First-principles data

[DFT (r2SCAN)] OsCr₃O₈ [Pmmm]: maximum atomic magnetic moment μ_max = 2.08 Bohr magnetons, μ_0M = 0.73 T, abs((N_↑ − N_↓)/(N_↑ + N_↓)) at E_F = 24 %, min(E_non-FM) − E_FM = 12 meV per magnetic atom
[r2SCAN+U] UMnO₄ [Imma]: maximum atomic magnetic moment μ_max = 4.12 Bohr magnetons, μ_0M = 0.75 T, min(E_non-FM) − E_FM = 5 meV per magnetic atom
[r2SCAN+U] high-temperature V₃O₅ [C2/c]: maximum atomic magnetic moment μ_max = 1.67 Bohr magnetons, μ_0M = 0.00 T [observed: V3O5 (P2/c): ordered moment 0.67 μB (for V, 1.5 K, neutron powder diffraction)]
[DFT (r2SCAN)] CoPa₂P₂ [P6₃/mmc] (remark: the magnetic order is undecided): maximum atomic magnetic moment μ_max = 0.14 Bohr magnetons, μ_0M = 0.05 T, abs((N_↑ − N_↓)/(N_↑ + N_↓)) at E_F = 16 %, min(E_non-FM) − E_FM = 1 meV per magnetic atom
[DFT (PBE)] FeHfSb [F-43m]: maximum atomic magnetic moment μ_max = 1.10 Bohr magnetons, μ_0M = 0.20 T, abs((N_↑ − N_↓)/(N_↑ + N_↓)) at E_F = 98 %, min(E_non-FM) − E_FM = 34 meV per magnetic atom
[DFT (r2SCAN)] MnCr4VS8 [P2/m]: maximum atomic magnetic moment μ_max = 4.22 Bohr magnetons, μ_0M = 0.00 T, min(E_non-FM) − E_FM = -73 meV per magnetic atom
[r2SCAN+U] TiLiSi₂O₆ [C2/c]: maximum atomic magnetic moment μ_max = 0.70 Bohr magnetons, μ_0M = 0.00 T, min(E_non-FM) − E_FM = -270.1 meV per magnetic atom
[DFT (r2SCAN)] NdRh6TlB2 [Fm-3m] (remark: 4f moments left out; the magnetic order is undecided): maximum atomic magnetic moment μ_max = 0.20 Bohr magnetons, μ_0M = 0.09 T, abs((N_↑ − N_↓)/(N_↑ + N_↓)) at E_F = 7 %, min(E_non-FM) − E_FM = 2 meV per magnetic atom
[DFT (r2SCAN)] Al₅CuMn [Cmc2₁] (remark: the magnetic order is undecided): maximum atomic magnetic moment μ_max = 1.83 Bohr magnetons, μ_0M = 0.19 T, abs((N_↑ − N_↓)/(N_↑ + N_↓)) at E_F = 36 %, min(E_non-FM) − E_FM = 4 meV per magnetic atom
[r2SCAN+U+rVV10] NbMnF₆ [Fm-3m]: maximum atomic magnetic moment μ_max = 4.23 Bohr magnetons, μ_0M = 0.00 T, min(E_non-FM) − E_FM = -11 meV per magnetic atom
[DFT (r2SCAN)] Cu₂PbSrO₄ [Imm2]: maximum atomic magnetic moment μ_max = 0.46 Bohr magnetons, μ_0M = 0.00 T, abs((N_↑ − N_↓)/(N_↑ + N_↓)) at E_F = 0.0 %, min(E_non-FM) − E_FM = -37.1 meV per magnetic atom
[DFT (r2SCAN)] CsOsO4 [I41/a]: maximum atomic magnetic moment μ_max = 0.30 Bohr magnetons, μ_0M = 0.00 T
[r2SCAN+U+rVV10] brannerite-type V₂CuO₆ [C2/m]: maximum atomic magnetic moment μ_max = 0.66 Bohr magnetons, μ_0M = 0.00 T, min(E_non-FM) − E_FM = -8 meV per magnetic atom [observed: V2CuO6 (triclinic, P-1): ordered moment 0.7 μB (for Cu, 0 K, powder neutron diffraction with NMR extrapolation)]
[DFT (r2SCAN)] Fe₅Ni₂Mg₅O₇ [P4/mmm] (remark: the magnetic order is undecided): maximum atomic magnetic moment μ_max = 3.32 Bohr magnetons, μ_0M = 1.09 T, abs((N_↑ − N_↓)/(N_↑ + N_↓)) at E_F = 79 %, min(E_non-FM) − E_FM = 0.0 meV per magnetic atom
[r2SCAN+U] VNaCl₃ [R-3] (remark: the magnetic order is undecided): maximum atomic magnetic moment μ_max = 2.53 Bohr magnetons, μ_0M = 0.31 T, min(E_non-FM) − E_FM = 0.0 meV per magnetic atom
[DFT (r2SCAN)] NiVReO6 [P42nm]: maximum atomic magnetic moment μ_max = 1.55 Bohr magnetons, μ_0M = 0.00 T, abs((N_↑ − N_↓)/(N_↑ + N_↓)) at E_F = 100 %
[DFT (PBE)] CrCd₂O₄ [Fd-3m]: maximum atomic magnetic moment μ_max = 0.75 Bohr magnetons, μ_0M = 0.00 T, min(E_non-FM) − E_FM = -14 meV per magnetic atom
[DFT (r2SCAN)] GdAgAu [Pnma]: maximum atomic magnetic moment μ_max = 7.10 Bohr magnetons, μ_0M = 0.00 T, abs((N_↑ − N_↓)/(N_↑ + N_↓)) at E_F = 0.0 %, min(E_non-FM) − E_FM = -2 meV per magnetic atom
[DFT (r2SCAN)] Co₅Ti₃B₂ [P4/mbm]: maximum atomic magnetic moment μ_max = 0.97 Bohr magnetons, μ_0M = 0.00 T, abs((N_↑ − N_↓)/(N_↑ + N_↓)) at E_F = 0.0 %, min(E_non-FM) − E_FM = -8 meV per magnetic atom
[r2SCAN+U+rVV10] cubic MnCsCl₃: maximum atomic magnetic moment μ_max = 4.48 Bohr magnetons, μ_0M = 0.00 T, min(E_non-FM) − E_FM = -36 meV per magnetic atom
[r2SCAN+rVV10] Rb2TaCl4F2 [C2/m]: maximum atomic magnetic moment μ_max = 0.33 Bohr magnetons, μ_0M = 0.00 T, min(E_non-FM) − E_FM = -5 meV per magnetic atom
[DFT (r2SCAN)] Ti₈Sb [P6₃/mmc]: maximum atomic magnetic moment μ_max = 0.89 Bohr magnetons, μ_0M = 0.00 T, abs((N_↑ − N_↓)/(N_↑ + N_↓)) at E_F = 0.0 %
[r2SCAN+U] VBeF₄ [Cmcm]: maximum atomic magnetic moment μ_max = 2.26 Bohr magnetons, μ_0M = 0.00 T, min(E_non-FM) − E_FM = -10 meV per magnetic atom
[DFT (r2SCAN)] Mo₂CrRbO₈ [P-3] (remark: the magnetic order is undecided): maximum atomic magnetic moment μ_max = 2.33 Bohr magnetons, μ_0M = 0.00 T, min(E_non-FM) − E_FM = 0.0 meV per magnetic atom
[DFT (r2SCAN)] Mn₃Sb [Cmcm]: maximum atomic magnetic moment μ_max = 4.16 Bohr magnetons, μ_0M = 0.00 T, abs((N_↑ − N_↓)/(N_↑ + N_↓)) at E_F = 0.0 %
[DFT (PBEsol)] Co2ZrIn [Fm-3m]: maximum atomic magnetic moment μ_max = 0.62 Bohr magnetons, μ_0M = 0.20 T, abs((N_↑ − N_↓)/(N_↑ + N_↓)) at E_F = 85 %, min(E_non-FM) − E_FM = 6 meV per magnetic atom
[DFT (r2SCAN)] CoMn₂Ca₃Si₃ [C2/m]: maximum atomic magnetic moment μ_max = 3.66 Bohr magnetons, μ_0M = 0.00 T, abs((N_↑ − N_↓)/(N_↑ + N_↓)) at E_F = 0.0 %
[DFT (r2SCAN)] Bi₄V₃CsSe [P6/mmm] (remark: the magnetic order is undecided): maximum atomic magnetic moment μ_max = 1.92 Bohr magnetons, μ_0M = 0.05 T, abs((N_↑ − N_↓)/(N_↑ + N_↓)) at E_F = 39 %, min(E_non-FM) − E_FM = -158.1 meV per magnetic atom
[r2SCAN+U] TcCrNaO₄ [Cm]: maximum atomic magnetic moment μ_max = 2.40 Bohr magnetons, μ_0M = 0.00 T, min(E_non-FM) − E_FM = -132 meV per magnetic atom
[DFT (r2SCAN)] CrMnSe₂Br [Pnma]: maximum atomic magnetic moment μ_max = 4.22 Bohr magnetons, μ_0M = 0.83 T, abs((N_↑ − N_↓)/(N_↑ + N_↓)) at E_F = 100 %, min(E_non-FM) − E_FM = 33.9 meV per magnetic atom
[r2SCAN+U] NiMgCs₂O₄ [I-4]: maximum atomic magnetic moment μ_max = 2.03 Bohr magnetons, μ_0M = 0.32 T, min(E_non-FM) − E_FM = 1 meV per magnetic atom
[DFT (r2SCAN)] PtCeP [P6₃/mmc]: maximum atomic magnetic moment μ_max = 0.95 Bohr magnetons, μ_0M = 0.19 T, abs((N_↑ − N_↓)/(N_↑ + N_↓)) at E_F = 68 %, min(E_non-FM) − E_FM = 1 meV per magnetic atom